First-principles data

crystal; space group; method; atomic volume [Å³ per atom]; experiment
Ag3AsO4; P-43n; SG4; 14.2; volume 14.31 Å³/atom (diffraction)